| Crystal | Space group | Case | Theory | Remark | Result | measured |
|---|---|---|---|---|---|---|
| tetragonal K2ScBO4 | I-4 | - | DFT-r2SCAN | - | volume 14.0 Å³ per atom | - |
| MgZn4Se5 | I-4m2 | -3% biaxial strain in the (001) plane | DFT (LDA) | - | volume 21.9 Å³ per atom | - |
| orthorhombic Rb2Cu2HfS4 | C222 | - | DFT-r2SCAN | without LO-TO splitting | highest zone-center phonon frequency 387 cm⁻¹ | - |
| rhombohedral rubidium chloride | R3m | - | DFT-HSE06 | - | calculated band gap 6.00 eV | RbCl (rocksalt, Fm-3m): band gap = 8.2 eV (80 K, direct, Γ15(3/2)-Γ1 interband threshold, optical absorption) |
| hexagonal CePdSb | P6_3/mmc | - | DFT-PBEsol | without LO-TO splitting | highest zone-center phonon frequency 201 cm⁻¹ | - |
| tetragonal ordered LaP0.5Sb0.5 | P4/mmm | - | DFT (LDA) | - | lowest optical phonon at the zone centre (negative if imaginary) 68.31 cm⁻¹ | - |
| tetragonal YB2C2 | I4/mcm | - | DFT-r2SCAN | - | elastic constant C33 238.7 GPa; elastic constant C44 80.13 GPa; Poisson's ratio (Hill average) 0.228; longitudinal speed of sound in a polycrystal 8.900 km/s; transverse speed of sound in a polycrystal 5.280 km/s; elastic Debye temperature 801.8 K | YB2C2 (P4/mbm): Debye temperature = 680 K (polycrystal, calorimetric, T^3 term of the heat capacity) |
| L12 ScIr3 | Pm-3m | - | DFT-PBEsol | - | volume 14.8 Å³ per atom | - |
| monoclinic ZnPt2Si2 | C2/m | - | DFT-HSE06 | - | density of states within about 0.2 eV of the Fermi level 0.223 states/eV per atom; shear modulus (Hill average) 68.59 GPa; Young's modulus (Hill average) 180.2 GPa; Poisson's ratio (Hill average) 0.314; longitudinal speed of sound in a polycrystal 4.878 km/s; transverse speed of sound in a polycrystal 2.542 km/s | - |
| trigonal In2GaN3 | P-3m1 | uniaxially strained by +1.5% along [0001], zero transverse strain | DFT-HSE06 | - | calculated smallest direct gap 1.487 eV | - |
| cubic perovskite calcium metastannate | Pm-3m | - | r²SCAN+D3(BJ)-ATM | - | volume 12.9 Å³ per atom | volume = 10.97 Å³/atom (diffraction) |
| trigonal SrZrPt2Zn2 | P-3m1 | - | PET-OMAD-S (machine-learned potential) | - | elastic constant C44 22.44 GPa; Poisson's ratio (Hill average) 0.356; longitudinal speed of sound in a polycrystal 3.449 km/s; transverse speed of sound in a polycrystal 1.629 km/s; elastic Debye temperature 200.6 K | - |